Fe5Sn2Si in Cmmm, uniaxial [010] strain of -1.5% by PET-OMat-S (machine-learned potential) (remark: not the ground state) => V/N 13 Å³/atom
NbRu5CoAl5 in I-4m2 by SevenNet-l3i5 (machine-learned potential) => V/N 14 Å³/atom
Mn2Co4Pd in R3m by DFT (PBEsol) => V/N 11 Å³/atom
Sc3Pt2Ga in Immm, -0.5% biaxial strain in the (010) plane by SevenNet-0 (machine-learned potential) => V/N 19 Å³/atom
C10H4N2S2 in P-1, -0.5% biaxial strain in the (010) plane by r²SCAN+D3(BJ) => V/N 12 Å³/atom [experiment: unstrained C10H4N2S2 (P-1): volume = 12.78 Å³/atom (173 K, diffraction)]
Pb3MgSe4 in I4/mmm by LAK => V/N 29 Å³/atom
Ba3Mg3In2Ga in P-62m by HSE06 hybrid DFT => V/N 33 Å³/atom
Pd3Au8 in C2/m by SevenNet-0 (machine-learned potential) => V/N 17 Å³/atom